DFT results

At the DFT (PBEsol) level, TiIr (space group P4/mmm) (-1.6% uniaxial strain along [001]) shows a cell volume per atom of 14.5 Å³ per atom. As measured, unstrained TiIr (P4/mmm) has a volume of 14.74 Å³/atom (diffraction).